Simulation summary

Co₂Mg₃Ru (space group Fd3̄m) | r²SCAN | average volume per atom: 15.9 A^3/atom
Ti2Mn2FeSn (space group P-3m1) | r²SCAN | average volume per atom: 15.3 A^3/atom
Pb₂S (space group Pmmn) | r2SCAN+rVV10 | average volume per atom: 27.8 A^3/atom
GaLaMo (space group Imma) | r²SCAN | average volume per atom: 21.0 A^3/atom
Ru₇Sb₃Ti₅ (space group R3m) | r²SCAN | average volume per atom: 15.8 A^3/atom
Cu₅InSe₄ (space group Pc) | r2SCAN+rVV10 | average volume per atom: 19.6 A^3/atom
Br₂O₅W₂ (space group C2/m) | r2SCANh | average volume per atom: 19.0 A^3/atom
Mo (space group Pm-3n), no spin | r²SCAN | average volume per atom: 15.9 A^3/atom [experimental value: Mo (Im-3m): volume 15.58 Å³/atom (diffraction)]
Fe₂SbSnTaV (space group P4̄m2) | r²SCAN | average volume per atom: 17.5 A^3/atom
LaNb₂Sn₂ (space group Cmcm), nonmagnetic calculation | r²SCAN | average volume per atom: 25.3 A^3/atom
AgSb₂TaTe₆ (space group P1̄) | r2SCAN+rVV10 | average volume per atom: 30.0 A^3/atom
BiMo2O6 (space group C2/c) | r2SCAN+rVV10 | average volume per atom: 12.5 A^3/atom
Mo₁₃N₂₀V₆ (space group P3̄1m) | r²SCAN | average volume per atom: 9.9 A^3/atom
N₂O₇Zr (space group Pnma) | r2SCAN+rVV10 | average volume per atom: 12.7 A^3/atom
CsF₂₂H₆NSi₂Sr (space group P1) | r²SCAN | average volume per atom: 13.2 A^3/atom
F₈NbNi (space group P1) | r2SCAN+U+rVV10 | average volume per atom: 12.8 A^3/atom